Simulation summary

[PBEsol+D3(BJ)] antifluorite lithium oxide: mean atomic volume = 8.0 Å^3/atom; vs lab value: volume 8.18 Å³/atom (diffraction)
[PBE] orthorhombic HfPtSi2 (100) surface (space group Pmn2_1), t_film = 8.2 Å: average distance from each atom to its closest neighbor = 2.549 Å, film thickness measured between the outermost atomic centers = 6.435 Å, minimum atomic pair distance r_min = 2.482 Å
[SevenNet-l3i5 (machine-learned potential)] rhombohedral TiNbRu4Al2 (space group R-3m): mean atomic volume = 14.6 Å^3/atom
[PBE] rock-salt tin telluride (110) surface, t_film = 9.1 Å: surface energy = 0.19 J m-2
[r2SCAN] L12 ScIn3 (111) surface (space group Pm-3m), t_film = 10.3 Å (remark: doubtful): DOS within ~0.2 eV of EF = 0.486 states/eV per atom
[PBEsol] tetragonal BiAlO3 (space group P4mm): a = 3.630 Å, lattice parameter c = 4.430 Å, ρ = 8.076 g/cm^3, average distance from each atom to its closest neighbor = 1.933 Å, average distance d_avg from Al to the 5 nearest atoms = 1.861 Å; vs lab value: BiAlO3 (perovskite, R3c): density 8.201 g/cm³ (from unit-cell volume)
[LDA] RbScO2 (space group R-3m), (11-20) surface, 8.0 Å film: E_vac − E_VBM = 3.73 eV
[PBEsol] orthorhombic ordered HfNi4As0.5P1.5 (space group Amm2): enthalpy of formation = -0.79 eV/atom